| Compound | Space group | System | observed | Method | Atomic volume [Å³/atom] |
|---|---|---|---|---|---|
| Au₂SnSe₃ | Cc | - | - | r²SCAN+rVV10 | 26.1 |
| GaSiO₃ | P-31m | - | - | r2SCAN meta-GGA | 11.5 |
| Bi₂Sb₂S₃ | R-3m | - | - | r²SCAN+rVV10 | 27.7 |
| Ho₃PbN | Pm-3m | - | - | r2SCAN meta-GGA | 21.7 |
| Zr₃CoGa₃ | Cmcm | - | - | r2SCAN meta-GGA | 17.8 |
| Na₂ZnGe₃ | Cm | - | - | r²SCAN+rVV10 | 19.8 |
| Nd₂Co₁₃Ru₄ | R3m | - | - | r2SCAN meta-GGA | 14.0 |
| Nb₃VMo₃Ru | Pmmm | nonmagnetic calculation | - | r2SCAN meta-GGA | 15.9 |
| MnPd₅S | P4/mmm | - | - | r²SCAN+rVV10 | 15.0 |
| MoCoB | Pnma | - | volume 10.26 Å³/atom (diffraction) | DFT (PBEsol) | 10.0 |
| Sc₂RhGa | P4/mmm | - | - | r2SCAN meta-GGA | 17.7 |
| Bi₃AlS₆ | P2₁/m | - | - | r²SCAN+rVV10 | 25.4 |
| NbMo2O6 | P42/mnm | - | - | DFT (PBEsol) | 11.2 |
| La₄SiO₂ | I4/mmm | - | - | r2SCAN meta-GGA | 21.8 |
| Gd₃Fe₂Ni₇ | R-3m | - | - | r2SCAN meta-GGA | 14.7 |
| β-TeO₃ | - | nonmagnetic calculation | TeO3 (R-3c): volume 11.27 Å³/atom (diffraction) | r²SCAN+U | 11.5 |